Calculated properties

At the PBEsol level, AlO4Ta (space group Cmmm, No. 65) shows a volume per atom of 10 A^3/atom. In the lab, AlO4Ta (C2/m) shows a volume of 11.73 Å³/atom (diffraction).
At the SCAN level, CSi (space group P63/mmc, No. 194) shows a volume per atom of 8 A^3/atom. In experiments on CSi (24-layer polytype, R3m), the volume is 10.37 Å³/atom (diffraction).
At the PBEsol level, ceria (CeO2) (under biaxial strain of +0.5% in the (001) plane) shows a volume per atom of 13 A^3/atom. When unstrained CeO2 (Fm-3m) is measured, the volume is 13.18 Å³/atom (298 K, diffraction).
At the PET-OMat-S (machine-learned potential) level, Ru5Cu2Al3 (space group P2/m) (at 10 GPa) shows a volume per atom of 13 A^3/atom.
At the PBEsol level, Ge2Ni3PdSi2 (space group Pm, No. 6) (under biaxial strain of +2.4% in the (100) plane) shows a volume per atom of 14 A^3/atom.
At the SevenNet-l3i5 (machine-learned potential) level, CsORb (space group F-43m, No. 216) (under biaxial strain of -0.5% in the (001) plane) shows a volume per atom of 29 A^3/atom.
According to r²SCAN, HfN2V (space group Pmmn, No. 59) has a volume per atom of 10 A^3/atom.
At the r2SCAN+rVV10 level, BaO6SrZr2 (space group P4/mmm, No. 123) shows a volume per atom of 14 A^3/atom.
According to rev-vdW-DF2, Ge4SSe3 (space group P21, No. 4) has a volume per atom of 23 A^3/atom.
According to PET-OMat-S+D3(BJ) (machine-learned potential), MoS8W3 (space group Pmm2, No. 25) (under biaxial strain of -1% in the (010) plane) has a volume per atom of 17 A^3/atom.
According to optB88-vdW, HfPtS4 (space group P2/m, No. 10) (under biaxial strain of -0.8% in the (001) plane) has a volume per atom of 20 A^3/atom.
According to PBE, AlFeNi2 (space group P4/mmm, No. 123) has a volume per atom of 12 A^3/atom.
According to PBE+D3(BJ), BiSe4V (space group Cm, No. 8) has a volume per atom of 23 A^3/atom.
According to GFN1-xTB (tight binding), MoS4Zr (space group P-6m2, No. 187) (ε_[11-20] = -1.5%, uniaxial) has a volume per atom of 19 A^3/atom.
According to PET-OMat-S (machine-learned potential), ZrNi2 (space group Fd-3m) (at 1.5 GPa) has a volume per atom of 14 A^3/atom. Experiment gives ZrNi2 (Fd-3m) at ambient pressure a volume of 13.84 Å³/atom (diffraction).
According to PET-OMAD-S (machine-learned potential), CdMg3O4 (space group Pm-3m, No. 221) (under biaxial strain of -1% in the (110) plane) has a volume per atom of 10 A^3/atom.
At the PBE level, zinc-blende GaP (space group F-43m) shows a volume per atom of 21 A^3/atom. In the lab, GaP (F-43m) shows a volume of 20.24 Å³/atom (diffraction).
According to PET-MAD-S 1.6+D3(BJ) (machine-learned potential), Bi2Sb2Se3Te3 (space group Pm, No. 6) (under biaxial strain of -1% in the (001) plane) has a volume per atom of 31 A^3/atom.
According to PBE, cubic perovskite O3PbSn (at 9 GPa) has a volume per atom of 13 A^3/atom. In the lab, O3PbSn (Fd-3m) at ambient pressure shows a volume of 15.39 Å³/atom (diffraction).
At the PBE level, Cs2Se (space group Pnma, No. 62) shows a volume per atom of 47 A^3/atom.
According to LDA, CoTe2Zn (space group R3m, No. 160) has a volume per atom of 24 A^3/atom.
According to PET-MAD-S 1.6 (machine-learned potential), Al2S3 (space group R-3c, No. 167) has a volume per atom of 17 A^3/atom.
At the LAK level, CsPt2S3 (space group R-3m, No. 166) shows a volume per atom of 27 A^3/atom.
According to GFN1-xTB (tight binding), Ga5N6Sc (space group R3, No. 146) has a volume per atom of 12 A^3/atom.